Calculated properties

ScTe (space group P63/mmc), +2% biaxial strain in the (0001) plane by PBEsol => atomic volume 24.8 Å³ per atom; vs expt.: unstrained ScTe (P63/mmc): volume = 24.71 Å³/atom (293 K, diffraction)
Mo₃Cr₃Si₂ (space group R3̄) by BLYP => atomic volume 13.7 Å³ per atom
Ru₅Cu₃Ni (space group Imm2), (001) biaxial strain, ε = +0.5% by PBEsol => atomic volume 12.5 Å³ per atom
D022-Mn3Ga (space group I4/mmm) by MACE-MPA-0 (machine-learned potential) (remark: not the ground state; doubtful: it relaxed to a cell whose proportions differ from the given one's by over 8%) => atomic volume 12.6 Å³ per atom
CuPd (space group R3̄m) by MEAM (force field) => atomic volume 13.0 Å³ per atom; vs expt.: CuPd (Pm-3m): volume = 13.34 Å³/atom (diffraction)
Al₂CuAgS₄ (space group I4̄2m), (001) biaxial strain, ε = +0.5% by r2SCAN => atomic volume 19.7 Å³ per atom
Ca3In (space group Cmcm) by MACE-MPA-0 (machine-learned potential) => atomic volume 35.8 Å³ per atom
MnIn12 (space group Im-3), at 3 GPa by PET-OMat-S (machine-learned potential) => atomic volume 24.1 Å³ per atom